Simulation summary

AlYO3 in P3m1 by DFT-PBE (remark: without LO-TO splitting) => highest Γ-point phonon frequency 755 cm⁻¹
rhombohedral ScLiTe₂ in R3m by SevenNet-0 (machine-learned potential) (remark: without LO-TO splitting) => highest Γ-point phonon frequency 280 cm⁻¹
rhombohedral Cd₂AsBr in R3m by PBE+D3 (remark: without LO-TO splitting) => highest Γ-point phonon frequency 208 cm⁻¹
MnSi2 in Fm-3m by DFT-PBE (remark: without LO-TO splitting) => highest Γ-point phonon frequency 324 cm⁻¹
orthorhombic Ge₃Si₅ in Amm2, (100) plane strained biaxially by +1% by SevenNet-0 (machine-learned potential) (remark: without LO-TO splitting) => highest Γ-point phonon frequency 379 cm⁻¹
tetragonal LaLiSb₂O₇ in I4̄m2 by PET-OMat-S (machine-learned potential) (remark: without LO-TO splitting) => highest Γ-point phonon frequency 797 cm⁻¹
C11b Pd₂Hf, (001) plane strained biaxially by +0.8% by DFT-PBE (remark: without LO-TO splitting) => highest Γ-point phonon frequency 186 cm⁻¹
rocksalt lithium hydride, (001) plane strained biaxially by -1% by DFT-PBEsol (remark: without LO-TO splitting) => highest Γ-point phonon frequency 660 cm⁻¹; vs measured: unstrained LiH (Fm-3m): highest zone-centre phonon = 592.4 cm⁻¹
rhombohedral zinc metastannate in R32, at 2.5 GPa by DFT-PBEsol (remark: without LO-TO splitting) => highest Γ-point phonon frequency 654 cm⁻¹
CrB-type AlHf by PET-OMAD-S (machine-learned potential) (remark: without LO-TO splitting) => highest Γ-point phonon frequency 390 cm⁻¹
TiMoRu2 in P4/mmm by DFT-PBE (remark: without LO-TO splitting) => highest Γ-point phonon frequency 276 cm⁻¹
cubic potassium fluorosilicate in Fm3̄m, (111) plane strained biaxially by +0.5% by DFT (LDA) (remark: without LO-TO splitting) => highest Γ-point phonon frequency 747 cm⁻¹; vs measured: unstrained K2SiF6 (cubic, Fm-3m): highest zone-centre phonon = 722 cm⁻¹ (powder, infrared and INS)
monoclinic Ta₂NbGe₂Si₄ in C2 by MACE-MPA-0 (machine-learned potential) (remark: without LO-TO splitting) => highest Γ-point phonon frequency 348 cm⁻¹
hexagonal MoNbN₂ in P6̄m2, at 2.5 GPa by MACE-MPA-0 (machine-learned potential) (remark: without LO-TO splitting) => highest Γ-point phonon frequency 558 cm⁻¹
tetragonal HfGeSi₂O₈ in I4̄m2 by SevenNet-0 (machine-learned potential) (remark: without LO-TO splitting) => highest Γ-point phonon frequency 1026 cm⁻¹
orthorhombic Ru₂LaKO₆ in Amm2, +4.5% biaxial strain in (001), no Poisson relaxation by DFT-PBEsol (remark: without LO-TO splitting) => highest Γ-point phonon frequency 614 cm⁻¹